First-principles data

With BEEF-vdW, we obtain for hexagonal niobium diboride a density of states within about 0.4 eV of the Fermi level of 0.355 states/eV per atom, a shear modulus (Hill average) of 207.8 GPa, a Young's modulus (Hill average) of 502.6 GPa, an elastic constant C11 of 595.8 GPa, an elastic constant C12 of 117.7 GPa and an elastic constant C13 of 185.8 GPa. As measured, it has a Young's modulus of 539 GPa (powder).